First-principles data

With PBEsol, we obtain for tetragonal BaTiO3 (P4mm) a unit-cell edge length a of 3.969 Å, a unit-cell parameter c of 4.048 Å, a mass density of 6.072 g/cm^3, an average nearest-neighbor distance of 2.094 Å, a distance from barium to the closest atom in its first coordination shell of 2.786 Å and a maximum first-shell Ba–neighbour separation r_max of 2.885 Å. Measurements on it find a = 3.99, c = 4.04 Å (tetragonal perovskite) and a density of 6.04 g/cm³.

Calculations on CuMnP (P4/nmm) with MACE-MPA-0 (machine-learned potential) yield a G_VRH of 44.43 GPa and a Hill Young's modulus EH of 113.7 GPa.

With PBE, we obtain for LiMoP2O8 (P21/c) (-4.5% uniaxial strain along [100]) a unit-cell edge length a of 4.844 Å, a unit-cell edge length b of 8.552 Å, a unit-cell parameter c of 8.057 Å, a mass density of 3.334 g/cm^3, an average nearest-neighbor distance of 1.589 Å and a distance from oxygen to the closest atom in its first coordination shell of 1.480 Å.

With PBE, we obtain for FeNi2 (I4/mmm) a net magnetic moment μ of 1.30 Bohr magnetons per atom. Experimentally, FeNi2 (alloy, Fm-3m) has a saturation moment per atom of 1.444 μB (2 K, SQUID).

Calculations on zinc-blende GaN (F-43m) (at 4 GPa) with GFN1-xTB (tight binding) yield a G_VRH of 55.95 GPa, a Hill Young's modulus EH of 144.5 GPa, an elastic tensor component C11 of 165.1 GPa, an elastic tensor component C12 of 90.56 GPa and an elastic tensor component C44 of 73.49 GPa. Experiment gives GaN (F-43m) a Young's modulus of 293 GPa (film, Berkovich nanoindentation), a C12 of 149 GPa (film, 515 nm, 295 K, surface Brillouin scattering) and a C44 of 157.7 GPa (film, 515 nm, 295 K, surface Brillouin scattering). Experiment gives GaN (F-43m) at ambient pressure a C11 of 285 GPa (4.7 K, picosecond acoustics). Experiment gives GaN (P63mc) at ambient pressure a shear modulus of 123 GPa (isotropic average of measured elastic constants).

Calculations on Cd2MnZnTe4 (Cm) with rSCAN yield a net magnetic moment μ of 0.62 Bohr magnetons per atom.

With MACE-MPA-0 (machine-learned potential), we obtain for Ti4ZnPbC2 (P-6m2) a bulk elastic modulus of 142 GPa.

Calculations on anatase HfO2 with HSE06@PBE yield a computed energy band gap of 6.29 eV. In experiments on HfO2 (amorphous), the band gap is 5.7 eV (electron energy loss spectroscopy).